Computed values

DFT (PBE) gives B2 AlPd in Pm-3m (remark: doubtful: the cell isn't fully relaxed) a volume of 14.6 Å³/atom.
DFT (PBE) predicts that AlScO3 in C2/m (remark: doubtful) has a hole mass (harmonic mean over directions) of 2.286 m_e.
DFT (PBE) gives Al3P2As in P3m1 ((0001) biaxial strain, ε_∥ = +2.4%, ε_⊥ = 0) a static dielectric constant of 11.2.
MACE-MPA-0 (machine-learned potential) predicts that Sn2RbPCl6 in P4/mmm has a volume of 32.6 Å³/atom.
DFT (PBE) predicts that ScLaO3 in P3m1 (remark: doubtful: the cell is unstable against strain in DFT) has an elastic constant C11 of 181.7 GPa, an elastic constant C12 of 135.1 GPa, an elastic constant C13 of 63.70 GPa, an elastic constant C33 of 110.5 GPa and an elastic constant C44 of 54.19 GPa.
PBE+D3(BJ) gives 2H-SnS2 (+0.8% biaxial strain parallel to (0001)) a static dielectric constant of 15.8. Experimentally, unstrained SnS2 (P-3m1) has a static permittivity of 17.8 (in the basal plane).
DFT (PBE) predicts that InTaO4 in Cmmm (+2% biaxial strain in the (100) plane, other dimensions held) has a lowest optical phonon at the zone centre (negative if imaginary) of -109.8 cm⁻¹, a mean electronic relative permittivity of 5.095 and a long-wavelength refractive index (mean over directions) of 2.257.
SevenNet-l3i5 (machine-learned potential) gives RhRuCr6N2 in P4/mmm a formation energy of -0.31 eV/atom.
DFT (LDA) gives L11 CuNi (under 6 GPa) a density of states at the Fermi level of 0.745 states/eV per atom and a mean Fermi velocity of 4.022 10⁵ m/s.
DFT (PBE) predicts that Ga7N2As5 in R3m has a formation energy of -0.12 eV/atom.
r2SCAN+D3(BJ) predicts that MoWSe2Te2 in P-6m2 has a calculated smallest direct gap of 0.393 eV.
BLYP gives Mn3Ge in Pm-3m a density of states within about 0.2 eV of the Fermi level of 1.163 states/eV per atom, a mean Fermi velocity of 1.850 10⁵ m/s, a spin polarisation near the Fermi level of 48.05 % and a largest spin moment on one atom of 1.808 μB. When it is measured, the ordered moment is 0.87 μB (powder, for Mn, saturation magnetisation per Mn).